First-principles data

HSE predicts that orthorhombic MgB4 (space group Pnma, no. 62) (under biaxial strain of +2.4% in the (001) plane) has a computed lowest direct band-gap energy E_dir of 0.907 eV, a reciprocal of the direction-averaged inverse hole effective mass of 0.202 m₀, a strain energy of 9.759 meV per atom and an average in-plane normal stress (+ tensile, − compressive) of 7.296 GPa. r²SCAN gives RbMgIrCl6 (space group P312) a computed lowest direct band-gap energy E_dir of 2.619 eV. r²SCAN gives monoclinic Pb6STe5 (space group C2/m, no. 12) (under biaxial strain of -2% in the (010) plane) a computed lowest direct band-gap energy E_dir of 0.889 eV. GW (G0W0@r2SCAN) predicts that Ge2SiN4 (space group I-42d) (-1% uniaxial strain along [001]) has a computed lowest direct band-gap energy E_dir of 4.678 eV and a median of the optical transition energies of 11.02 eV. LDA predicts that tetragonal Ag2ZnSiO4 (space group I-4, no. 82) has a computed lowest direct band-gap energy E_dir of 0.712 eV. HSE gives monoclinic Ba3SrPd4Te4 (space group C2, no. 5) (under biaxial strain of -0.75% in the (010) plane) a computed lowest direct band-gap energy E_dir of 1.078 eV. PBE0 predicts that hexagonal BaAs (space group P-6m2, no. 187) has a computed lowest direct band-gap energy E_dir of 2.223 eV. rev-vdW-DF2 gives rhombohedral Sc3InTe6 (space group R3m, no. 160) (remark: doubtful: the gap is so narrow that the bands may be crossed or inverted) a computed lowest direct band-gap energy E_dir of 0.829 eV. HSEsol predicts that orthorhombic C2N2Te3 (space group Pnma, no. 62) (under biaxial strain of +1.2% in the (100) plane) has a computed lowest direct band-gap energy E_dir of 2.282 eV. HSE predicts that rhombohedral MgCdZn2S4 (space group R3m, no. 160) (under biaxial strain of +1.5% in the (0001) plane) has a computed lowest direct band-gap energy E_dir of 2.788 eV. SCC-DFTB+LJ (tight binding) predicts that triclinic C9H5N (space group P-1, no. 2) (under biaxial strain of +0.75% in the (001) plane) has a computed lowest direct band-gap energy E_dir of 3.728 eV. HSE gives cubic OsGe (space group P2_13, no. 198) a computed lowest direct band-gap energy E_dir of 1.004 eV. BLYP gives Cu2HgSiS4 (space group I-42m) (remark: doubtful: the gap is so narrow that the bands may be crossed or inverted) a computed lowest direct band-gap energy E_dir of 0.132 eV. HSE gives K4ThS4 (space group C2/m) a computed lowest direct band-gap energy E_dir of 3.024 eV, a GH of 11.40 GPa, an E_VRH of 29.10 GPa, a ν_VRH of 0.276, a polycrystalline longitudinal elastic wave velocity vl of 3.594 km s⁻¹ and an aggregate shear-wave velocity VS of 1.999 km s⁻¹. CAM-B3LYP predicts that rhombohedral perovskite LaAlO3 (under biaxial strain of +2% in the (10-10) plane) has a computed lowest direct band-gap energy E_dir of 8.639 eV. In experiments on unstrained LaAlO3 (R-3c), the band gap is 5.6 eV (single crystal, optical measurement). evGW@r2SCAN gives ZnAl2Se4 (space group R-3m) a computed lowest direct band-gap energy E_dir of 2.641 eV. Measurements on ZnAl2Se4 (I-4) find a band gap of 3.52 eV (13 K, optical energy gap). HSE12 predicts that monoclinic In4Ge4Te3S (space group Pm, no. 6) has a computed lowest direct band-gap energy E_dir of 0.657 eV. MS0 predicts that LiBSe2 (space group I-42d) has a computed lowest direct band-gap energy E_dir of 2.682 eV. DD-RSH-CAM gives Rb2CaMgSb2 (space group P-4m2) a computed lowest direct band-gap energy E_dir of 1.957 eV. CAM-B3LYP predicts that C8H6S2 (space group P21/c) (+3.6% shear strain between [001] and [010]) has a computed lowest direct band-gap energy E_dir of 6.257 eV. evGW@r2SCAN predicts that KScIn2Br6 (space group R3) (at 6 GPa) has a computed lowest direct band-gap energy E_dir of 4.574 eV. TPSS gives cubic BN (space group F-43m, no. 216) (under biaxial strain of +2% in the (111) plane) a computed lowest direct band-gap energy E_dir of 8.835 eV. When BN (hexagonal (h-BN), P63/mmc) is measured, the smallest direct gap is 6.4 eV (film, 300 K, photocurrent spectroscopy). SCAN gives monoclinic RbAlP (space group C2/m, no. 12) a computed lowest direct band-gap energy E_dir of 1.321 eV. HISS predicts that orthorhombic Sr3As2 (space group Fdd2, no. 43) has a computed lowest direct band-gap energy E_dir of 1.820 eV.